DFT results

Within SCAN, the (110) GeSiO4 surface (space group #109) (6.5 Å thick film) is found to have a valence band maximum below the vacuum level of 8.93 eV. An ultrathin sheet of CdPO3 was studied in hybrid DFT (HSE06), where its electron affinity χ equals 5.47 eV. A neutral selenium-site vacancy (site 2 of 4) in MoWS2Se2 (space group #156) (36-atom supercell) was studied in PBE+D3(BJ), where its theoretical HOMO-LUMO gap equals 0.065 eV. Within DFT-PBE, Na3RbO12 (space group #121) is found to have a theoretical band gap of 0.00 eV. beta-ZrNCl was studied in HSEsol, where its theoretical band gap equals 2.73 eV. As measured, it has a band gap of 3.0 eV. MgBaGe (space group #129) was studied in MACE-MPA-0 (machine-learned potential), where its heat of formation equals -0.54 eV atom⁻¹. Within DFT-PBEsol, a neutral In vacancy (site 1 of 3) in In3Al2P3As2 (space group Cm) (30-atom cell) is found to have a mean outward displacement of first-shell atoms from the defect site of -0.382 Å and a maximum host-atom displacement Δr_max of 0.588 Å. the (010) Ni3CoHf2Si4 surface (space group #8) (7.4 Å thick film) was studied in PET-OMat-S (machine-learned potential) (remark: doubtful: the cells may differ in a second way, such as a distortion that only some of them made, so their differences needn't come from the stated change), where its E_surf equals 2.12 J/m2. NiPt2CoSi4 (space group #6) (at a (001) biaxial strain of +0.5%, indices referred to the ordered structure's axes) was studied in DFT-PBEsol, where its DOS within ~0.4 eV of E_F equals 0.274 states/eV per atom. Within DFT-PBE, the (11-20) surface of In2Ga2AlAs5 (space group R3m) (6.3 Å film) is found to have an E_surf of 0.53 J/m2. Within DFT (r2SCAN), the (001) rock-salt AgCl surface (space group #225) (10.9 Å thick film) is found to have a valence band maximum below the vacuum level of 5.62 eV. Measurements on AgCl (Fm-3m) find an ionisation energy of 6 eV (photoemission threshold). A neutral cadmium-on-tellurium antisite defect in ZnCdSeTe (space group #156) (36-atom supercell) was studied in DFT-PBE, where its mean outward displacement of first-shell atoms from the defect site equals 0.092 Å and its maximum host-atom displacement Δr_max equals 0.137 Å. Within DFT-PBE, CuAu-ordered AlGaAs2 is found to have a shear modulus (VRH average) of 40.24 GPa, a Hill Young's modulus E_H of 99.84 GPa, a polycrystalline Poisson's ratio ν (Hill average) of 0.241, a polycrystalline P-wave velocity of 5.212 km s⁻¹, an isotropic aggregate V_S of 3.046 km s⁻¹ and a Debye temperature (elastic) of 350.6 K. TiPbO3 (space group #99) was studied in DFT (LDA), where its lattice constant a equals 3.865 Å and its lattice parameter c equals 4.030 Å. Measurements on it find a = 3.902, c = 4.143 Å (tetragonal perovskite). TiS2 (space group #164) was studied in PBE+D3(BJ), where its DOS within ~0.2 eV of E_F equals 0.180 states/eV per atom and its mean carrier speed at the Fermi energy equals 3.353 10⁵ m/s. Within DFT-PBE, Ru3TiSc2 (space group #164) (remark: doubtful: it includes the strain energy of another functional's geometry) is found to have a heat of formation of -0.58 eV atom⁻¹.